DFT results

[Boltzmann equation in r2SCAN] CdGeO3 ilmenite (R-3, #148): share of the lattice thermal conductivity that is tunnelling between modes at 300 K by the Boltzmann equation in r2SCAN = 3.00 %, ratio of the best direction's lattice thermal conductivity to the worst's at 300 K by the Boltzmann equation in r2SCAN = 1.31, lattice thermal conductivity in its worst direction at 300 K by the Boltzmann equation in r2SCAN = 7.35 W/(m K), mean width of the phonons, as a share of their frequency, at 300 K by the Boltzmann equation in r2SCAN = 1.80 %, mean lattice thermal conductivity in r2SCAN at 300 K = 8.9 W/(m K)
[Boltzmann equation in r2SCAN] monoclinic Ga2BaGe2O8 (P21/c, #14): share of the lattice thermal conductivity that is tunnelling between modes at 300 K by the Boltzmann equation in r2SCAN = 14.69 %, mean width of the phonons, as a share of their frequency, at 300 K by the Boltzmann equation in r2SCAN = 1.99 %
[Boltzmann equation in r2SCAN+rVV10] tetragonal BeAg2SiTe4 (I-4, #82): share of the lattice thermal conductivity that is tunnelling between modes at 300 K by the Boltzmann equation in r2SCAN = 6.00 %, ratio of the best direction's lattice thermal conductivity to the worst's at 300 K by the Boltzmann equation in r2SCAN = 1.19, lattice thermal conductivity in its worst direction at 300 K by the Boltzmann equation in r2SCAN = 1.31 W/(m K), mean width of the phonons, as a share of their frequency, at 300 K by the Boltzmann equation in r2SCAN = 2.70 %, mean lattice thermal conductivity in r2SCAN with dispersion forces at 300 K = 1.48 W/(m K)
[Boltzmann equation in r2SCAN+rVV10] hexagonal NbKSe2 (P63/mmc, #194): share of the lattice thermal conductivity that is tunnelling between modes at 300 K by the Boltzmann equation in r2SCAN = 1.69 %, ratio of the lattice thermal conductivity in r2SCAN with dispersion forces at 300 K in the best direction to that in the worst = 1.77, lattice thermal conductivity in r2SCAN with dispersion forces at 300 K in the worst direction = 5.40 W/(m K), mean width of the phonons, as a share of their frequency, in r2SCAN with dispersion forces at 300 K = 0.8 %, mean lattice thermal conductivity at 300 K by the Boltzmann equation in r2SCAN = 8.16 W/(m K)
[Boltzmann equation in r2SCAN] tetragonal HoTlTe4 (P4/nbm, #125): share of the lattice thermal conductivity that is tunnelling between modes at 300 K by the Boltzmann equation in r2SCAN = 17.12 %, ratio of the best direction's lattice thermal conductivity to the worst's at 300 K by the Boltzmann equation in r2SCAN = 3.01, lattice thermal conductivity in its worst direction at 300 K by the Boltzmann equation in r2SCAN = 0.26 W/(m K), mean width of the phonons, as a share of their frequency, at 300 K by the Boltzmann equation in r2SCAN = 4.06 %, mean lattice thermal conductivity in r2SCAN at 300 K = 0.60 W/(m K)
[Boltzmann equation in r2SCAN] trigonal Bi2BaO6 (P-31m, #162): share of the lattice thermal conductivity that is tunnelling between modes at 300 K by the Boltzmann equation in r2SCAN = 3.36 %, ratio of the best direction's lattice thermal conductivity to the worst's at 300 K by the Boltzmann equation in r2SCAN = 1.89, lattice thermal conductivity in its worst direction at 300 K by the Boltzmann equation in r2SCAN = 2.61 W/(m K), mean width of the phonons, as a share of their frequency, at 300 K by the Boltzmann equation in r2SCAN = 1.48 %, mean lattice thermal conductivity in r2SCAN at 300 K = 4.17 W/(m K)
[Boltzmann equation in r2SCAN] tetragonal Ga3K (I-4m2, #119): share of the lattice thermal conductivity that is tunnelling between modes at 300 K by the Boltzmann equation in r2SCAN = 13.00 %, ratio of the best direction's lattice thermal conductivity to the worst's at 300 K by the Boltzmann equation in r2SCAN = 1.05, lattice thermal conductivity in its worst direction at 300 K by the Boltzmann equation in r2SCAN = 1.29 W/(m K), mean width of the phonons, as a share of their frequency, at 300 K by the Boltzmann equation in r2SCAN = 2.90 %, mean lattice thermal conductivity in r2SCAN at 300 K = 1.32 W/(m K)
[Boltzmann equation in r2SCAN+rVV10] rhombohedral ordered Ga0.5Al0.5Sb (R3m, #160): share of the lattice thermal conductivity that is tunnelling between modes at 300 K by the Boltzmann equation in r2SCAN = 0.13 %, ratio of the best direction's lattice thermal conductivity to the worst's at 300 K by the Boltzmann equation in r2SCAN = 1.09, lattice thermal conductivity in its worst direction at 300 K by the Boltzmann equation in r2SCAN = 38.05 W/(m K), mean width of the phonons, as a share of their frequency, at 300 K by the Boltzmann equation in r2SCAN = 0.39 %, mean lattice thermal conductivity at 300 K by the Boltzmann equation in r2SCAN = 40.24 W/(m K)
[Boltzmann equation in r2SCAN+rVV10] chalcopyrite LiInSe2 (I-42d): share of the lattice thermal conductivity that is tunnelling between modes at 300 K by the Boltzmann equation in r2SCAN = 1.00 %, ratio of the best direction's lattice thermal conductivity to the worst's at 300 K by the Boltzmann equation in r2SCAN = 1.30, lattice thermal conductivity in its worst direction at 300 K by the Boltzmann equation in r2SCAN = 6.06 W/(m K), mean width of the phonons, as a share of their frequency, at 300 K by the Boltzmann equation in r2SCAN = 1.10 %, mean lattice thermal conductivity at 300 K by the Boltzmann equation in r2SCAN = 6.67 W/(m K) [experimental value: LiInSe2 (Pna21): thermal conductivity = 4.9 W/(m K) (295 K)]
[Boltzmann equation in r2SCAN] Y4Zr3O12 (P-1): share of the lattice thermal conductivity that is tunnelling between modes at 300 K by the Boltzmann equation in r2SCAN = 9.13 %, ratio of the best direction's lattice thermal conductivity to the worst's at 300 K by the Boltzmann equation in r2SCAN = 1.37, lattice thermal conductivity in its worst direction at 300 K by the Boltzmann equation in r2SCAN = 5.38 W/(m K), mean width of the phonons, as a share of their frequency, at 300 K by the Boltzmann equation in r2SCAN = 2.10 %, mean lattice thermal conductivity at 300 K by the Boltzmann equation in r2SCAN = 6.37 W/(m K)
[Boltzmann equation in r2SCAN] triclinic InZn3AgS5 (P1, #1): share of the lattice thermal conductivity that is tunnelling between modes at 300 K by the Boltzmann equation in r2SCAN = 3.92 %, ratio of the best direction's lattice thermal conductivity to the worst's at 300 K by the Boltzmann equation in r2SCAN = 1.19, lattice thermal conductivity in its worst direction at 300 K by the Boltzmann equation in r2SCAN = 3.62 W/(m K), mean width of the phonons, as a share of their frequency, at 300 K by the Boltzmann equation in r2SCAN = 1.81 %, mean lattice thermal conductivity at 300 K by the Boltzmann equation in r2SCAN = 3.89 W/(m K)
[Boltzmann equation in r2SCAN+rVV10] Ge2Te3 (P-31m): share of the lattice thermal conductivity that is tunnelling between modes at 300 K by the Boltzmann equation in r2SCAN = 6.17 %, mean width of the phonons, as a share of their frequency, in r2SCAN with dispersion forces at 300 K = 2.6 %
[Boltzmann equation in r2SCAN] Na5YO4 (Immm): share of the lattice thermal conductivity that is tunnelling between modes at 300 K by the Boltzmann equation in r2SCAN = 9.03 %, ratio of the best direction's lattice thermal conductivity to the worst's at 300 K by the Boltzmann equation in r2SCAN = 2.07, lattice thermal conductivity in its worst direction at 300 K by the Boltzmann equation in r2SCAN = 3.38 W/(m K), mean width of the phonons, as a share of their frequency, in r2SCAN at 300 K = 3.4 %, mean lattice thermal conductivity at 300 K by the Boltzmann equation in r2SCAN = 4.63 W/(m K)
[Boltzmann equation in r2SCAN] α-Si3N4: share of the lattice thermal conductivity that is tunnelling between modes at 300 K by the Boltzmann equation in r2SCAN = 0.37 %, ratio of the best direction's lattice thermal conductivity to the worst's at 300 K by the Boltzmann equation in r2SCAN = 1.31, lattice thermal conductivity in its worst direction at 300 K by the Boltzmann equation in r2SCAN = 139.73 W/(m K), mean width of the phonons, as a share of their frequency, at 300 K by the Boltzmann equation in r2SCAN = 0.17 %, mean lattice thermal conductivity in r2SCAN at 300 K = 154.0 W/(m K) [experimental value: thermal conductivity = 59 W/(m K) (300 K)]
[Boltzmann equation in r2SCAN] Hf7ZrO16 (P1): share of the lattice thermal conductivity that is tunnelling between modes at 300 K by the Boltzmann equation in r2SCAN = 6.85 %, ratio of the best direction's lattice thermal conductivity to the worst's at 300 K by the Boltzmann equation in r2SCAN = 1.22, lattice thermal conductivity in its worst direction at 300 K by the Boltzmann equation in r2SCAN = 8.24 W/(m K), mean width of the phonons, as a share of their frequency, at 300 K by the Boltzmann equation in r2SCAN = 1.73 %, mean lattice thermal conductivity in r2SCAN at 300 K = 9.13 W/(m K)
[Boltzmann equation in r2SCAN] chalcopyrite ZnSiAs2: share of the lattice thermal conductivity that is tunnelling between modes at 300 K by the Boltzmann equation in r2SCAN = 0.71 %, ratio of the best direction's lattice thermal conductivity to the worst's at 300 K by the Boltzmann equation in r2SCAN = 1.09, lattice thermal conductivity in its worst direction at 300 K by the Boltzmann equation in r2SCAN = 20.84 W/(m K), mean width of the phonons, as a share of their frequency, at 300 K by the Boltzmann equation in r2SCAN = 0.46 %, mean lattice thermal conductivity at 300 K by the Boltzmann equation in r2SCAN = 22.06 W/(m K) [experimental value: thermal conductivity = 14 W/(m K) (298 K)]
[Boltzmann equation in r2SCAN] cubic AlGd3O (Pm-3m, #221): share of the lattice thermal conductivity that is tunnelling between modes at 300 K by the Boltzmann equation in r2SCAN = 1.00 %, mean width of the phonons, as a share of their frequency, at 300 K by the Boltzmann equation in r2SCAN = 0.80 %
[Boltzmann equation in r2SCAN+rVV10] monoclinic Cd2Ge2As3P (C2, #5): share of the lattice thermal conductivity that is tunnelling between modes at 300 K by the Boltzmann equation in r2SCAN = 1.00 %, ratio of the best direction's lattice thermal conductivity to the worst's at 300 K by the Boltzmann equation in r2SCAN = 1.07, lattice thermal conductivity in its worst direction at 300 K by the Boltzmann equation in r2SCAN = 6.85 W/(m K), mean width of the phonons, as a share of their frequency, at 300 K by the Boltzmann equation in r2SCAN = 1.20 %, mean lattice thermal conductivity in r2SCAN with dispersion forces at 300 K = 7.2 W/(m K)
[Boltzmann equation in r2SCAN] tetragonal HfGe2O6 (P42/mnm, #136): share of the lattice thermal conductivity that is tunnelling between modes at 300 K by the Boltzmann equation in r2SCAN = 5.06 %, ratio of the best direction's lattice thermal conductivity to the worst's at 300 K by the Boltzmann equation in r2SCAN = 1.10, lattice thermal conductivity in r2SCAN at 300 K in the worst direction = 10.9 W/(m K), mean width of the phonons, as a share of their frequency, at 300 K by the Boltzmann equation in r2SCAN = 1.69 %, mean lattice thermal conductivity at 300 K by the Boltzmann equation in r2SCAN = 11.29 W/(m K)
[Boltzmann equation in r2SCAN] rhombohedral Al2ScCON (R-3m, #166): share of the lattice thermal conductivity that is tunnelling between modes at 300 K by the Boltzmann equation in r2SCAN = 1.23 %, ratio of the lattice thermal conductivity in r2SCAN at 300 K in the best direction to that in the worst = 1.52, lattice thermal conductivity in r2SCAN at 300 K in the worst direction = 21.4 W/(m K), mean width of the phonons, as a share of their frequency, in r2SCAN at 300 K = 0.9 %, mean lattice thermal conductivity at 300 K by the Boltzmann equation in r2SCAN = 28.77 W/(m K)
[Boltzmann equation in r2SCAN] orthorhombic GaSrH5 (Pnma, #62): share of the lattice thermal conductivity that is tunnelling between modes at 300 K by the Boltzmann equation in r2SCAN = 17.00 %, ratio of the best direction's lattice thermal conductivity to the worst's at 300 K by the Boltzmann equation in r2SCAN = 1.79, lattice thermal conductivity in its worst direction at 300 K by the Boltzmann equation in r2SCAN = 1.44 W/(m K), mean width of the phonons, as a share of their frequency, at 300 K by the Boltzmann equation in r2SCAN = 6.50 %, mean lattice thermal conductivity in r2SCAN at 300 K = 1.84 W/(m K)
[Boltzmann equation in r2SCAN] MgBeSi2P4 (I-4): share of the lattice thermal conductivity that is tunnelling between modes at 300 K by the Boltzmann equation in r2SCAN = 0.25 %, ratio of the best direction's lattice thermal conductivity to the worst's at 300 K by the Boltzmann equation in r2SCAN = 1.03, lattice thermal conductivity in its worst direction at 300 K by the Boltzmann equation in r2SCAN = 35.91 W/(m K), mean width of the phonons, as a share of their frequency, in r2SCAN at 300 K = 0.4 %, mean lattice thermal conductivity at 300 K by the Boltzmann equation in r2SCAN = 36.30 W/(m K)
[Boltzmann equation in r2SCAN] Os2Ge3 (Pbcn): share of the lattice thermal conductivity that is tunnelling between modes at 300 K by the Boltzmann equation in r2SCAN = 10.27 %, ratio of the best direction's lattice thermal conductivity to the worst's at 300 K by the Boltzmann equation in r2SCAN = 1.39, lattice thermal conductivity in its worst direction at 300 K by the Boltzmann equation in r2SCAN = 3.34 W/(m K), mean width of the phonons, as a share of their frequency, at 300 K by the Boltzmann equation in r2SCAN = 1.33 %, mean lattice thermal conductivity in r2SCAN at 300 K = 3.87 W/(m K)
[Boltzmann equation in r2SCAN+rVV10] monoclinic Pb2P2Se6 (P21/c, #14): share of the lattice thermal conductivity that is tunnelling between modes at 300 K by the Boltzmann equation in r2SCAN = 36.67 %, ratio of the best direction's lattice thermal conductivity to the worst's at 300 K by the Boltzmann equation in r2SCAN = 1.18, lattice thermal conductivity in its worst direction at 300 K by the Boltzmann equation in r2SCAN = 0.35 W/(m K), mean width of the phonons, as a share of their frequency, at 300 K by the Boltzmann equation in r2SCAN = 6.59 %, mean lattice thermal conductivity at 300 K by the Boltzmann equation in r2SCAN = 0.37 W/(m K)
[Boltzmann equation in r2SCAN] tetragonal ordered ZnTe0.2Se0.8 (I-4m2, #119): share of the lattice thermal conductivity that is tunnelling between modes at 300 K by the Boltzmann equation in r2SCAN = 1.51 %, ratio of the best direction's lattice thermal conductivity to the worst's at 300 K by the Boltzmann equation in r2SCAN = 1.48, lattice thermal conductivity in its worst direction at 300 K by the Boltzmann equation in r2SCAN = 8.66 W/(m K), mean width of the phonons, as a share of their frequency, at 300 K by the Boltzmann equation in r2SCAN = 1.00 %, mean lattice thermal conductivity at 300 K by the Boltzmann equation in r2SCAN = 11.44 W/(m K)
[Boltzmann equation in r2SCAN] hexagonal LaHS (P63/mmc, #194): share of the lattice thermal conductivity that is tunnelling between modes at 300 K by the Boltzmann equation in r2SCAN = 0.38 %, ratio of the best direction's lattice thermal conductivity to the worst's at 300 K by the Boltzmann equation in r2SCAN = 1.30, lattice thermal conductivity in r2SCAN at 300 K in the worst direction = 10.0 W/(m K), mean width of the phonons, as a share of their frequency, at 300 K by the Boltzmann equation in r2SCAN = 0.74 %, mean lattice thermal conductivity at 300 K by the Boltzmann equation in r2SCAN = 12.03 W/(m K)
[Boltzmann equation in r2SCAN] chalcopyrite GaAgSe2: share of the lattice thermal conductivity that is tunnelling between modes at 300 K by the Boltzmann equation in r2SCAN = 15.43 %, ratio of the best direction's lattice thermal conductivity to the worst's at 300 K by the Boltzmann equation in r2SCAN = 1.13, lattice thermal conductivity in its worst direction at 300 K by the Boltzmann equation in r2SCAN = 0.74 W/(m K), mean width of the phonons, as a share of their frequency, at 300 K by the Boltzmann equation in r2SCAN = 5.08 %, mean lattice thermal conductivity at 300 K by the Boltzmann equation in r2SCAN = 0.80 W/(m K) [experimental value: thermal conductivity = 0.011 W/(cm K) (chalcopyrite, single crystal)]
[Boltzmann equation in r2SCAN] orthorhombic ordered Ga0.2Al0.8Sb (Imm2, #44): share of the lattice thermal conductivity that is tunnelling between modes at 300 K by the Boltzmann equation in r2SCAN = 0.44 %, ratio of the best direction's lattice thermal conductivity to the worst's at 300 K by the Boltzmann equation in r2SCAN = 1.31, lattice thermal conductivity in its worst direction at 300 K by the Boltzmann equation in r2SCAN = 33.20 W/(m K), mean width of the phonons, as a share of their frequency, at 300 K by the Boltzmann equation in r2SCAN = 0.30 %, mean lattice thermal conductivity in r2SCAN at 300 K = 38.0 W/(m K)
[Boltzmann equation in r2SCAN+rVV10] monoclinic Sb2OSe2 (C2/m, #12): share of the lattice thermal conductivity that is tunnelling between modes at 300 K by the Boltzmann equation in r2SCAN = 9.75 %, ratio of the best direction's lattice thermal conductivity to the worst's at 300 K by the Boltzmann equation in r2SCAN = 5.46, lattice thermal conductivity in its worst direction at 300 K by the Boltzmann equation in r2SCAN = 0.84 W/(m K), mean width of the phonons, as a share of their frequency, at 300 K by the Boltzmann equation in r2SCAN = 5.21 %, mean lattice thermal conductivity in r2SCAN with dispersion forces at 300 K = 2.15 W/(m K)
[Boltzmann equation in r2SCAN] ZnGeAsP (I212121): share of the lattice thermal conductivity that is tunnelling between modes at 300 K by the Boltzmann equation in r2SCAN = 0.43 %, ratio of the best direction's lattice thermal conductivity to the worst's at 300 K by the Boltzmann equation in r2SCAN = 1.05, lattice thermal conductivity in its worst direction at 300 K by the Boltzmann equation in r2SCAN = 22.28 W/(m K), mean width of the phonons, as a share of their frequency, at 300 K by the Boltzmann equation in r2SCAN = 0.74 %, mean lattice thermal conductivity in r2SCAN at 300 K = 22.7 W/(m K)
[Boltzmann equation in r2SCAN] rhombohedral ScCsTe2 (R-3m, #166): share of the lattice thermal conductivity that is tunnelling between modes at 300 K by the Boltzmann equation in r2SCAN = 3.50 %, ratio of the best direction's lattice thermal conductivity to the worst's at 300 K by the Boltzmann equation in r2SCAN = 1.29, lattice thermal conductivity in its worst direction at 300 K by the Boltzmann equation in r2SCAN = 1.63 W/(m K), mean width of the phonons, as a share of their frequency, at 300 K by the Boltzmann equation in r2SCAN = 2.37 %, mean lattice thermal conductivity in r2SCAN at 300 K = 1.95 W/(m K)
[Boltzmann equation in r2SCAN] scheelite-type MoCaO4: share of the lattice thermal conductivity that is tunnelling between modes at 300 K by the Boltzmann equation in r2SCAN = 10.90 %, ratio of the best direction's lattice thermal conductivity to the worst's at 300 K by the Boltzmann equation in r2SCAN = 1.09, lattice thermal conductivity in its worst direction at 300 K by the Boltzmann equation in r2SCAN = 3.29 W/(m K), mean width of the phonons, as a share of their frequency, at 300 K by the Boltzmann equation in r2SCAN = 2.43 %, mean lattice thermal conductivity in r2SCAN at 300 K = 3.49 W/(m K) [experimental value: thermal conductivity = 0.04 W/(cm K) (scheelite, single crystal)]